MgSiO3 post-perovskite [Cmcm] by HSE06 -> lattice constant a 2.679 Å, lattice parameter b 9.081 Å, lattice constant c 6.642 Å, mass density 4.127 g cm⁻³, avg. NN distance r_NN 1.840 Å, shortest center-to-vertex distance in the O coordination polyhedron 1.787 Å; vs measured: MgSiO3 (enstatite, Pbca): density = 3.19 g/cm³ (initial density before shock)
Au6In [R-3] by r2SCAN -> lattice constant a 12.21 Å, lattice constant c 2.972 Å, mass density 16.84 g cm⁻³, avg. NN distance r_NN 2.823 Å
C5H13Cl3N2Zn [P2_1] by HSE06+D3 -> lattice constant a 6.939 Å, lattice parameter b 8.062 Å, lattice constant c 9.637 Å, mass density 1.741 g cm⁻³, avg. NN distance r_NN 1.259 Å, conventional unit cell angle β 105.1 deg; vs measured: a = 7.038, b = 8.117, c = 9.754 Å (293 K, X-ray diffraction, on the paper's own axes)
Ta4Nb7 [P-1], at p = 3 GPa by r2SCAN -> lattice constant a 2.854 Å, lattice parameter b 7.152 Å, lattice constant c 9.720 Å, mass density 11.68 g cm⁻³, avg. NN distance r_NN 2.824 Å, shortest center-to-vertex distance in the Ta coordination polyhedron 2.828 Å